Calculated properties

1. TiSn$_{2}$O$_{4}$ [P4$_{2}$/mbc]: r²SCAN+rVV10 enthalpy of formation -2.26 eV/atom
2. wurtzite GaAs: QSGW with the vertex vertex-corrected QSGW direct band gap 1.57 eV, QP energy gap at the vertex-corrected QSGW level 1.57 eV; vs experimental value: GaAs (F-43m): band gap = 1.43 eV (bulk), band gap = 1.42 eV (300 K, bulk)
3. CuAlTe2 [I-42d]: HSEsol enthalpy of formation -0.49 eV/atom
4. BaMg2Sb2 [P-3m1]: r²SCAN volume 32.6 Å^3/atom; vs experimental value: volume = 31.92 Å³/atom (diffraction)